| crystal | symmetry | system | measured | theory | remark | result |
|---|---|---|---|---|---|---|
| Sc2Ni | P-62m | interstitial H | - | r²SCAN | - | binding energy of an extra hydrogen atom to the host lattice 0.85 eV; ΔV on adding one H atom 1.0 Å^3; Δμ$_{tot}$ of the cell upon incorporation of a single H atom 0.00 μB |
| orthorhombic YAsTe | Cmcm, no. 63 | (010) surface plane | - | PBE | - | vacuum work function 5.74 eV |
| Mg ZIF with F at position 2 and F at 4 and 5 | - | - | - | Our DFT code (PBE-D4) | - | real part of the refractive index 1.256; ε(0) 1.87; ρ 1.03 g/cm^3 |
| orthorhombic iridium indium gallium boride Ir$_{3}$In$_{2}$GaB | Amm2, no. 38 | - | - | r²SCAN | - | net magnetization 0.00 Bohr magnetons per atom |
| hexagonal CsAu$_{4}$Sn$_{5}$ intermetallic | P$\bar{6}$m2, no. 187 | - | - | PBE | - | enthalpy of formation -0.20 eV per atom |
| triclinic As$_{4}$XeKrO$_{6}$ | P1, no. 1 | - | - | vdW-DF3-opt2 | - | computed VBM–CBM gap 4.27 eV |
| monoclinic potassium beryllium oxide K$_{2}$BeO$_{2}$ | P2$_{1}$/c, no. 14 | - | - | r²SCAN | - | enthalpy of formation -2.01 eV per atom |
| tetragonal ThSb$_{2}$ (thorium diantimonide) | P4/nmm, no. 129 | - | - | r2SCAN+rVV10 | - | ρ 8.94 g/cm^3; decomposition energy (negative if stable) -65 meV atom⁻¹; E$_{coh}$ 4.94 eV per atom; density of states at the Fermi energy 0.34 per eV per atom |
| orthorhombic yttrium rhenium boride YReB$_{2}$ | Pnma, no. 62 | (011) surface plane | - | r2SCAN+rVV10 | - | surface energy 2.61 J/m^2 |
| rhombohedral BaTiF$_{6}$ (barium fluorotitanate) | R$\bar{3}$m, no. 166 | - | - | LDA | - | atomic volume 13.3 A^3/atom |
| tetragonal SrSiAs$_{2}$ | I$\bar{4}$2d, no. 122 | - | - | r²SCAN | - | atomic volume 25.5 A^3/atom |
| GaSb grown in a hydrogen ambient (10^−0.5 bar, 700 °C, anion share 0.9) with Be at a doping level of 10^19.75 cm⁻³ and given a post-growth anneal at 550 °C | - | - | - | HSE (33% exact exchange) defect energies in mass action | in holes, at the solubility limit | log₁₀(doping limit/cm⁻³) 20.22 |
| tetragonal CaYOF$_{3}$ | P4/nmm, no. 129 | - | - | DD-RSH-CAM with spin-orbit coupling | - | computed difference between the lowest direct and fundamental band gaps (E$_{dir}$ − E$_{g}$) in DD-RSH-CAM 0.16 eV |
| orthorhombic Sc$_{3}$Pd intermetallic | Pnma, no. 62 | - | - | r²SCAN | - | atomic volume 21.8 A^3/atom |
| orthorhombic Ni$_{2}$Si (dinickel silicide) | Pnma, no. 62 | (100) surface plane | - | RPBE | - | RPBE adsorption energy of C 2.74 eV; RPBE adsorption energy of O 0.14 eV; carbon adsorption energy minus oxygen adsorption energy calculated with the RPBE functional 2.61 eV |
| orthorhombic rhodium germanide Rh$_{2}$Ge | Pnma, no. 62 | (112) surface plane | - | r²SCAN | - | vacuum work function 4.65 eV |
| H/Si$_{3}$/H stack (strain +1%, 6e12 electrons/cm²) | - | - | - | Our DFT code (LDA, rigid bands) | - | electric-field-induced band gap shift -13 meV; V$_{G}$ 0.967 V; capacitance equivalent thickness 1.80 nm |
| VV⁰ in 3C-SiC | - | - | - | VASP (PBE, k-mesh) | - | photon energy of the ZPL 1.008 eV; total Huang–Rhys factor S 1.17; projection of the Stark dipole onto the z axis -1.33 D |
| monoclinic IrF$_{3}$ (iridium(III) fluoride) | C2/m, no. 12 | - | - | r2SCAN+rVV10 | - | net magnetization 0.00 Bohr magnetons per atom |
| tetragonal PaPO | P4/nmm, no. 129 | (001) surface plane | - | r²SCAN | - | surface energy 0.76 J/m^2 |
| cubic NbP (niobium monophosphide) | Fm$\bar{3}$m, no. 225 | (100) surface plane | - | r2SCAN+rVV10 | - | vacuum work function 4.51 eV |
| CsCl-type ZrRh | - | - | volume 17.89 Å³/atom (diffraction) | r2SCAN+rVV10 | - | atomic volume 17.5 A^3/atom |
| tetragonal CaRu intermetallic | P4/mmm, no. 123 | - | - | r2SCAN+rVV10 | - | net magnetization 0.00 Bohr magnetons per atom |
| cubic lanthanum rhodium silicide LaRhSi | P2$_{1}$3, no. 198 | (210) surface plane | - | r2SCAN+rVV10 | - | vacuum work function 3.62 eV |